First-principles data

Ag$_{45}$Bi$_{30}$As$_2$ [P$\bar{1}$, #2] / r2SCAN+rVV10 / net moment 0.0 μB per atom
NdMoN$_3$ [R$\bar{3}$c, #167] / r²SCAN / energy of formation -0.9 eV per atom
SiO$_2$ [P2$_1$2$_1$2$_1$, #19] / DD-r2SCANH / calculated band gap 10.6 eV [experimental value: SiO2 (phase not stated): band gap = 9.0 eV (indirect)]
ThScBi(103) [I4/mmm, #139] / r2SCAN+rVV10 / work function 3.5 eV
Pt3Ge [R-3] / r²SCAN / shear modulus 46 GPa / Young's modulus 129 GPa
ScH$_2$Br [R$\bar{3}$m, #166] / r²SCAN / bulk modulus 32 GPa
4H-SrMnO3 [P63/mmc] / r²SCAN / volume 12 Å³ per atom [experimental value: volume = 11.64 Å³/atom (diffraction)]
Bi$_2$Ge$_3$Se$_6$ [R3m, #160] / r2SCAN+D4 / density 6.46 g/cm³ / energy above competing phases 74 meV/atom / states at Fermi level 0.16 per eV per atom
Mg$_3$ZnBeTe$_5$ [P1, #1], carriers: holes / HSE / hole mass in HSE06, in the lightest direction 0.57 mₑ / hole mass in HSE06, in the heaviest direction 0.84 mₑ / assured density-of-states mass of the holes in HSE06 0.82 mₑ / complexity factor of the holes in HSE06 1.3 / assured complexity factor of the holes in HSE06 1.3 / least vertical distance from the holes' band to the next, near its edge, in HSE06 0.03 eV
Y$_2$O$_2$(CO$_3$) [C2/c, #15], (001) surface / r2SCAN+rVV10 / semilocal ionisation energy 6.51 eV / semilocal electron affinity 1.53 eV
Ba2MgPoO6 [Fm-3m] / r²SCAN / density 7.03 g/cm³ / energy above competing phases -71 meV/atom / cohesive energy 4.79 eV/atom
Pd$_2$Th$_5$O$_{12}$ [Cmmm, #65] / r²SCAN / shear modulus 80 GPa / Young's modulus 211 GPa
Ti$_3$MoSiB$_7$ [Cmcm, #63] / r²SCAN / energy of formation -0.9 eV per atom
CsLa$_8$Au$_2$Ge$_2$As$_5$Te$_2$ [R3m, #160] / r2SCAN+rVV10 / density 6.67 g/cm³ / energy above competing phases 14 meV/atom / cohesive energy 5.08 eV/atom / states at Fermi level 0.12 per eV per atom
Ba$_6$Sr$_4$V$_6$O$_{25}$(100) [P1, #1] / r²SCAN / surface energy 0.6 J/m²
Ni9CdInSnN3 [P3m1] / r²SCAN / net moment 0.0 μB per atom